| formula | symmetry | case | method | mean atomic volume [Å³/atom] | lab value |
|---|---|---|---|---|---|
| rhombohedral In2NbS2 | #160 | - | r2SCAN | 22 | - |
| FeNiGe | F-43m | - | r2SCAN | 14 | - |
| monoclinic AlMoCl6 | #13 | - | r²SCAN+rVV10 | 23 | - |
| monoclinic CsGaS2 | #5 | - | r2SCAN | 28 | CsGaS2 (C2/c): volume 30.83 Å³/atom (diffraction) |
| trigonal Ti6Co8Ge3Si3 | #156 | - | r2SCAN | 13 | - |
| orthorhombic LuIrGa2 | #63 | - | r2SCAN | 18 | - |
| Ni2Sn3As3 | R-3 | no spin | r2SCAN | 21 | - |
| Ir3B2 | P63/mmc | no spin | r2SCAN | 12 | - |
| monoclinic CsTi2ICl4 | #12 | - | r²SCAN+U+rVV10 | 30 | - |
| trigonal PrMg5Bi4 | #164 | - | r2SCAN | 29 | - |
| monoclinic La2NiMnO6 | #14 | - | r2SCAN | 12 | - |
| tetragonal NaSiBS4 | #82 | - | r2SCAN | 19 | - |